compound & symmetry & system & theory & remark & result & expt. \\
\hline
ScFClI & R3m, No. 160 & - & SevenNet-l3i5+D3(BJ) (machine-learned potential) & - & elastic constant C44 4.63 GPa; Poisson's ratio (Hill average) 0.365 & - \\
BaCa3S4 & P4/mmm & at 2 GPa & vdW-DF2 & - & volume 26.7 Å³ per atom & - \\
Al3In2P5 & I-4m2, No. 119 & - & DFT (r2SCAN) & without LO-TO splitting & top optical phonon 458 cm⁻¹ & - \\
V2Zn3O8 & P-1, No. 2 & - & OFR2 & - & theoretical band gap 2.48 eV & V2Zn3O8 (Cmce): band gap = 2.96 eV (powder, UV-vis absorption edge with integrating sphere) \\